HSE06 hybrid DFT gives Ti3In(110) (Fm-3m) (6.9 Å thick layer) (remark: doubtful: the cell's symmetry or starting geometry may have kept it from a lower structure) a WF of 4.20 eV. r²SCAN+D4 gives MgS2(11-20) (R-3m) (9.8 Å thick layer) an ionization potential (IP) of 5.18 eV. DFT (PBEsol) predicts that a neutral Ni monovacancy (V_Ni) in CoNi2 (Immm) (27 atoms per supercell) has a density of states within about 0.4 eV of the Fermi energy of 1.180 states/eV per atom, a spin polarisation in the vicinity of the Fermi level of -64.59 %, a total spin magnetic moment of the cell of 25.74 Bohr magnetons and a highest spin magnetic moment among all atomic sites of 1.807 Bohr magnetons. PBEsol+U+D3(BJ) predicts that a neutral Se vacancy in NpOSe (P4/nmm) (24-atom cell) (remark: doubtful) has a density of states within about 0.4 eV of the Fermi energy of 0.293 states/eV per atom and a spin polarisation in the vicinity of the Fermi level of 92.77 %. HSE06 hybrid DFT predicts that a (010)-oriented film of Pt5In (around 12 angstroms thick, outermost platinum swapped out for copper) has a computed E_gap of 0.00 eV. DFT (PBEsol) gives an I dopant on a Te site (I_Te) (site 1 of 3) in Hf5Te8 (C2/m) (1/16 substitution) a density of states within about 0.4 eV of the Fermi energy of 0.487 states/eV per atom. DFT (PBEsol) gives Fe3Co2Si3 (Cmmm) a total magnetic moment per atom of 0.74 μB per atom. r²SCAN+SOC predicts that TiMo3(110) (Fm-3m) (6.6 Å thick layer) has an E_surf of 2.82 J/m2. DFT (PBEsol) gives an As dopant on a Se site (As_Se) in Mg4SeTe3 (R3m) (1/4 substitution) a substitutional energy of 2.68 eV. r2SCAN meta-GGA predicts that a Ge dopant on an As site (Ge_As) in In3P2As (Pmm2) (1/4 substitution) has a substitutional energy of 1.57 eV. DFT (PBEsol) predicts that MoNi2Si2(100) (P4/mbm) (13.4 Å thick layer) has an E_surf of 2.47 J/m2. HSE06 hybrid DFT predicts that a Li dopant on a Hg site (Li_Hg) in Ag2HgSnTe4 (I-42m) (1/4 substitution) has a computed widest gap in the density of states around E_F of 0.408 eV and a computed energy of the lowest unoccupied state relative to the highest occupied state of 0.000 eV. PET-OMat-S (machine-learned potential) gives Ta2VW3 (P4/mmm) a bulk elastic modulus of 238 GPa. GAM gives Ag7In2Sn (Cm) an average volume per atom of 20.5 Å^3/atom. r2SCAN meta-GGA predicts that the (11-20) surface of HfTe (P-6m2) (7.4 Å film) has an average nearest-neighbor distance of 2.837 Å, a distance between the top and bottom atomic planes of the slab of 6.366 Å and a minimum interatomic distance of 2.799 Å. DFT (PBEsol) predicts that MoRh2(001) (Pnma) (4.1 Å thick layer) has a density of states within about 0.2 eV of the Fermi energy of 1.071 states/eV per atom. B1WC gives NaAlSe2 (I-42d) an average volume per atom of 25.6 Å^3/atom. As measured, NaAlSe2 (C2/c) has a volume of 24.88 Å³/atom (diffraction). DFT (PBEsol) predicts that HfAgGe2(101) (P4/nmm) (7.1 Å thick layer) has an E_surf of 1.65 J/m2. r²SCAN+D4 predicts that a P dopant on a Se site (P_Se) in Ga2Se2Te (I4_1md) (1/12 substitution) (remark: doubtful: it includes the strain energy of another functional's geometry) has a substitutional energy of 1.80 eV. DFT-LDA gives a neutral H interstitial (H_i) in MgMnBi2S4Cl2 (C2/m) (30 atoms per supercell) (remark: not the ground state) a total spin magnetic moment of the cell of 14 Bohr magnetons and a highest spin magnetic moment among all atomic sites of 4.650 Bohr magnetons. r2SCAN meta-GGA predicts that TiPd2Zn3(110) (P4mm) (6.7 Å thick layer) has a density of states within about 0.2 eV of the Fermi energy of 0.551 states/eV per atom and a highest spin magnetic moment among all atomic sites of 0.834 Bohr magnetons. DFT (PBEsol) predicts that CaRuGa2(100) (Pnma) (7.3 Å thick layer) has a WF of 4.09 eV. HSE06 hybrid DFT predicts that Co2Ge3O8(100) (C2/m) (9.5 Å thick layer) has an ionization potential (IP) of 5.94 eV. rVV10 gives an isolated sheet of BiNO4 (Aem2) (2-layer slab) a cleavage energy E_cl of 0.33 J/m2.